1. monoclinic ScAlNb2O8 in Cm: HSE06 computed band gap Eg 4.8 eV
2. trigonal manganous iodide (MnI2) in P-3m1: LDA+U (remark: not the ground state) average volume per atom 32 Å³/atom
3. trigonal ScYAlN3 in P3m1: PBE formation enthalpy -1.5 eV per atom
4. cubic PtNi3 in Pm-3m, same cell size and shape as MnNi3: r2SCAN DOS near EF (about ±0.2 eV) 1.190 states/eV per atom, electron spin polarization in an energy window around EF -74.47 %, largest local spin magnetic moment μ_spin 0.808 μ_B
5. Heusler TiAlRu2 in Fm-3m: r2SCAN bulk modulus K 227 GPa
6. AsAl2BN4 in Pm: PBE me* 0.97 m0
7. rock-salt lead monotelluride in Fm-3m: r2SCAN average volume per atom 35 Å³/atom; vs lab value: volume 33.90 Å³/atom (diffraction)
8. tetragonal silicon(IV) sulfide: PBE+D3(BJ) energy relative to the Ibam phase -3.76 meV per atom